Hf3 Li1 N4 in #139 by DFT-r2SCAN → photon-energy span of the optically clear window above the lowest-lying plasmon mode 0.46 eV, hyperbolic bandwidth 0.27 eV, metric chroma (C*) 22, lightness index L* 42, redness (a*) 8, b* -21
Fe1 Ru1 Si1 Ti1 in #129 by DFT-r2SCAN → formation energy from the elements -0.72 eV atom⁻¹
La1 Nb2 O6 in #62 by DFT-r2SCAN → density ρ 5.90 g/cc, decomposition energy (negative if stable) 21 meV atom⁻¹, energy of cohesion 6.94 eV atom⁻¹, DOS(EF) 0.17 per eV per atom
Al3 C1 Zr5 (10-12) in #193 by DFT-r2SCAN → specific surface energy 1.89 J/m²
Mn2 O6 V1 in #136 by r2SCAN+U → formation energy from the elements -2.07 eV atom⁻¹
Ge2 K2 O3 in #199 by DFT-HSE06 → calculated minimum direct band gap 2.51 eV, calculated Eg^SOC 2.43 eV
Bi1 In4 Te2 (103) in #141 by r2SCAN+rVV10 → specific surface energy 0.36 J/m²
Ag3Sn5P6 in I-43m, temperature: 300 by r2SCAN+rVV10 → four-phonon contribution to the total scattering rate of heat-carrying phonons at 300 K (BTE, r2SCAN) 29.6 %
Pb1 Pt1 Se3 in #148 by r2SCAN+rVV10 → mean atomic volume 25.8 Å³/atom
Li3GeSb3Te7 in P3m1 by DFT-HSE06 → calculated minimum direct band gap 0.60 eV
N8 W2 Zr3 in #64 by DFT-r2SCAN → modulus of rigidity 78 GPa, Young's modulus E 203 GPa
As2 Cd1 in #41, temperature: 300, bands: hse06, doping: 20 by Boltzmann transport at a constant relaxation time (r2SCAN's bands fitted to HSE06's, with spin-orbit coupling) → S (p-type, 10²⁰ cm⁻³, 300 K, constant τ) 194 μV K⁻¹, inertial (conductivity) effective mass at 300 K with 10²⁰ holes/cm³ 1.01 m_e, complexity factor (p-type, 10²⁰ carriers/cm³, 300 K) 2.7, maximum p-type power factor at 300 K (τ = 10 fs) 11.7 μW/(cm K²), doping-optimized p-type power factor along the most favorable axis at 300 K for a 10 fs scattering time 15.6 μW/(cm K²), p-type PF_best/PF_worst at 300 K and the optimal doping for the best axis 1.8
PbNi2V2O8 in I41cd by r2SCAN+U → modulus of rigidity 53 GPa, Young's modulus E 134 GPa
Ca1 Re4 Si2 in #58 by DFT-r2SCAN → formation energy from the elements -0.36 eV atom⁻¹
Cs4 Fe1 O6 Ru1 in #13 by Boltzmann equation in the hybrid HSE06 → relative coherence contribution to the lattice thermal conductivity at 300 K (BTE, HSE06) 48.57 %, avg. phonon linewidth/frequency (300 K, BTE, HSE06) 7.80 %
Al4As2S3 in Cc by DFT-HSE06 → calculated band gap 2.83 eV
N1 W8 in #42 by DFT-r2SCAN → incompressibility 331 GPa
Al1 Fe1 N4 Pr2 in #11 by DFT-r2SCAN → incompressibility 164 GPa
Cu1 Sc1 Te2 Ti3 Zr2 in #38 by r2SCAN+rVV10 → mean atomic volume 19.3 Å³/atom
β-GaSe in P63/mmc, carriers: holes by PBEsol, with HSE06's band energies → μh (best axis, full matrix elements) 220 cm²/Vs, basal-plane μp 43 cm²/Vs, hole mobility μh along the tetragonal, trigonal or hexagonal c axis 220 cm²/Vs, μ(m*_DOS/m0)^(3/2) for holes 56 cm²/Vs, momentum relaxation time τm for holes 24 fs, magnitude of the Seebeck coefficient at a hole concentration of 10¹⁸ cm⁻³ in that model 400 μV K⁻¹
TlAlSe2 in I4/mcm, carriers: both by DFT-HSE06 → valence band complexity factor Nv*K* from HSE06 3.3, assured HSE06 complexity factor for holes 3.3, min[E_VB1(k) − E_VB2(k)] for the top two valence bands near the VBM (HSE06) 0.60 eV, larger of the average electron and hole effective masses in HSE06 0.50 m_e
Hf4Te3Se3S2 in P3m1, temperature: 300, bands: hse06, doping: 20 by Boltzmann transport at a constant relaxation time (r2SCAN's bands fitted to HSE06's, with spin-orbit coupling) → S (p-type, 10²⁰ cm⁻³, 300 K, constant τ) 60 μV K⁻¹, inertial (conductivity) effective mass at 300 K with 10²⁰ holes/cm³ 0.26 m_e, complexity factor (p-type, 10²⁰ carriers/cm³, 300 K) 2.1, maximum p-type power factor at 300 K (τ = 10 fs) 7.0 μW/(cm K²), doping-optimized p-type power factor along the most favorable axis at 300 K for a 10 fs scattering time 10.6 μW/(cm K²), p-type PF_best/PF_worst at 300 K and the optimal doping for the best axis 433.5
Ga2 K1 N2 O2 Sc1 in #166, temperature: 300 by Boltzmann equation in PET-MAD, on a structure that the potential relaxed and DFT didn't → mean LTC at 300 K (phonon Boltzmann equation, machine-learned force field) 18.81 W m-1 K-1, largest principal value of the lattice thermal conductivity tensor at 300 K (machine learning interatomic potential, phonon BTE) 24.89 W m-1 K-1, lattice contribution to the thermal conductivity at 300 K, minimized over direction (Boltzmann equation, ML interatomic potential) 6.64 W m-1 K-1, ratio of κL along the most conductive direction to that along the least conductive at 300 K (Boltzmann transport, ML interatomic potential) 3.75, isotopically pure mean κL at 300 K (MLIP, BTE) 19.26 W m-1 K-1, average phonon broadening relative to mode frequency at 300 K from the BTE with a machine-learning force field 1.27 %
In4Se3 in Pnnm by r2SCAN, from the elastic constants → vL (polycrystal) 2.93 km s⁻¹, polycrystalline transverse sound velocity 1.68 km s⁻¹, Debye temperature θD calculated from elastic constants 180 K [experiment: longitudinal speed of sound = 3.15 km/s (polycrystal, ultrasonic measurement), transverse speed of sound = 1.81 km/s (polycrystal, ultrasonic measurement), Debye temperature = 198 K (from elastic constants, ultrasonic pulse-echo)]